crystal, space group, case, functional, remark, result, lab value
rhombohedral LiScS₂, R3̄m, at 4 GPa, DFT-PBEsol, without LO-TO splitting, highest-frequency Γ mode without LO–TO splitting 383 cm⁻¹, -
B2 RuAl, Pm-3m, "+2.4% biaxial strain in the (001) plane, other dimensions held", SevenNet-0 (machine-learned potential), without LO-TO splitting, highest-frequency Γ mode without LO–TO splitting 152 cm⁻¹, -
anti-CdCl2-type Cs2O, R-3m, -, mBJ, -, conduction-band effective mass 0.52 mₑ, -
trigonal TiSi₂C₃, P3m1, -, DFT-PBEsol, -, harmonic average of the effective mass of holes over crystal directions 0.759 mₑ; polycrystalline shear modulus in the Voigt-Reuss-Hill approximation 80.64 GPa; Hill Young's modulus EH 213.3 GPa; elastic stiffness constant C11 389.6 GPa; elastic stiffness constant C12 114.8 GPa, -
SrIr2, Fd-3m, -, DFT-r2SCAN, -, volume per atom 19 A^3/atom, -
AlB2-type scandium diboride, -, -, SevenNet-l3i5 (machine-learned potential), -, volume per atom 10 A^3/atom, volume = 10.08 Å³/atom (diffraction)
fcc iridium, -, -, TPSS, -, DOS near EF (about ±0.4 eV) 0.969 states/eV per atom, -
tetragonal Al₃SbAs₂, I4̄m2, -, HSE06@PBE, -, calculated VBM–CBM gap 1.8 eV, -
AlB2-type zirconium diboride, -, +0.8% uniaxial strain along [11-20], DFT-PBEsol, -, DOS near EF (about ±0.2 eV) 0.099 states/eV per atom; orientationally averaged unscreened plasma frequency 4.361 eV; ρ × λ (directional average) 23.53 10⁻¹⁶ Ω m²; strain energy per atom 1.104 meV/atom; σ_uniaxial (tensile > 0) 4.335 GPa, -
rock-salt sodium bromide, -, -0.5% biaxial strain in the (110) plane, DFT-PBEsol, -, conduction-band effective mass 0.31 mₑ, -
defect chalcopyrite cadmium indium selenide, I4̄, -, PET-OMAD-S (machine-learned potential), -, compression modulus 28 GPa, -
tetragonal CdPb, P4/mmm, -, DFT-PBEsol, -, volume per atom 26 A^3/atom, -
O3-NaRhO₂, -, -4.5% biaxial strain in the (0001) plane, GW (G₀W₀@PBEsol), -, calculated lowest direct bandgap 2.677 eV, "unstrained NaRhO2 (R-3m): band gap = 1.8 eV (298 K, UV-vis diffuse reflectance)"
CaMgO2, P4/mmm, -, DFT-PBEsol, -, highest zone-center phonon frequency of the computed cell 498.5 cm⁻¹; enthalpy of mixing ΔH_mix from the Fm3̄m end members CaO and MgO 146.9 meV/atom, -
ScAlN2, R3m, +1% uniaxial strain along [1-100], DFT-PBE, -, calculated VBM–CBM gap 3.0 eV, -
cubic tantalum carbide, -, +0.5% biaxial strain in the (001) plane, SevenNet-l3i5 (machine-learned potential), -, frequency of the lowest Γ-point optical mode (negative values denote imaginary frequencies) 479.9 cm⁻¹, -
tetragonal WIr₂Ag, P4/mmm, -, DFT-PBE, -, calculated VBM–CBM gap 0.0 eV, -
B2 MgRh, -, -, DFT-PBEsol, -, lattice parameter a 3.083 Å; ρ 7.207 g/cm^3; average nearest-neighbor distance 2.670 Å; mean separation ⟨d⟩ between rhodium and its 8 closest neighbors 2.670 Å, "a = 3.099 Å (CsCl type, 298 K)"
cubic Na₄HCl₃, Pm3̄m, -, DFT-PBEsol, -, E_form -1.4 eV/atom, -
antifluorite potassium telluride, -, +1% uniaxial strain along [001], SCAN, doubtful, harmonic average of the effective mass of holes over crystal directions 6.974 mₑ, -
rock-salt hafnium nitride, Fm3̄m, at 6 GPa, DFT-PBEsol, -, DOS near EF (about ±0.2 eV) 0.292 states/eV per atom; mean Fermi velocity ⟨vF⟩ 11.26 10⁵ m/s; polycrystalline shear modulus in the Voigt-Reuss-Hill approximation 182.1 GPa; Hill Young's modulus EH 459.1 GPa; elastic stiffness constant C11 717.4 GPa; elastic stiffness constant C12 120.5 GPa, "HfN (rock salt, Fm-3m) at ambient pressure: shear modulus = 174 GPa, Young's modulus = 411 GPa, C11 = 679 GPa, C12 = 119 GPa"
fluorite-type scandium dihydride, Fm3̄m, -, DFT-PBEsol, -, elastic stiffness constant C44 83.12 GPa; orientationally averaged unscreened plasma frequency 4.792 eV; ρ × λ (directional average) 12.38 10⁻¹⁶ Ω m²; ν (Hill average) 0.222; vL (polycrystal) 8.146 km/s; vt (polycrystal) 4.870 km/s, -
TiNbC2, P4/mmm, -, DFT-r2SCAN, -, ρph(300 K) in the ab plane 19.54 uOhm cm; 300 K lattice-scattering resistivity along c 16.77 uOhm cm; λe-ph 0.586; electronic mean free path at T = 300 K 5.557 nm, -
WGe, P-6m2, -, DFT-PBEsol, -, intrinsic resistivity at 300 K 13 uOhm cm, -
chalcopyrite-type NaPN₂, -, -, DFT-PBEsol, -, volume per atom 11 A^3/atom, volume = 10.78 Å³/atom (diffraction)
orthorhombic WTiN, Pmn2₁, -, PET-OMat-S (machine-learned potential), without LO-TO splitting, highest-frequency Γ mode without LO–TO splitting 632 cm⁻¹, -
fcc silver, -, "+1.5% biaxial strain in the (001) plane, other dimensions held", EAM (force field), -, strain energy per atom 4.935 meV/atom; avg. in-plane stress (+ = tension) 2.942 GPa, -
tetragonal ordered Zr₀.₅Ti₀.₅C, P4/mmm, 1 + 1 superlattice, revPBE, -, DOS near EF (about ±0.4 eV) 0.165 states/eV per atom, -
rock-salt zirconium nitride, -, -3% biaxial strain in the (001) plane, DFT-r2SCAN, -, ab-plane ρ × λ 6.264 10⁻¹⁶ Ω m²; c-axis resistivity–mean free path product 6.879 10⁻¹⁶ Ω m²; strain energy per atom 47.21 meV/atom; avg. in-plane stress (+ = tension) -22.64 GPa, -
hcp scandium, P6₃/mmc, -, DFT-PBEsol, -, ρph(300 K) in the ab plane 62.67 uOhm cm; 300 K lattice-scattering resistivity along c 24.75 uOhm cm; λe-ph 0.504; electronic mean free path at T = 300 K 2.272 nm, "resistivity = 70.9 μΩ cm (in the basal plane, 295 K, handbook value), resistivity = 26.88 μΩ cm (hcp, α, along c, 300 K)"
rock-salt magnesium sulfide, Fm3̄m, +1% biaxial strain in the (001) plane, DFT-PBEsol, without LO-TO splitting, highest-frequency Γ mode without LO–TO splitting 259 cm⁻¹, unstrained MgS (Fm-3m): highest zone-centre phonon = 240 cm⁻¹ (infrared spectroscopy)
tetragonal GaBAs₂, P4̄m2, -, DFT-PBEsol, doubtful: the cell and its end members may not have kept one structure, enthalpy of mixing ΔH_mix from the F4̄3m end members GaAs and BAs 181.9 meV/atom, -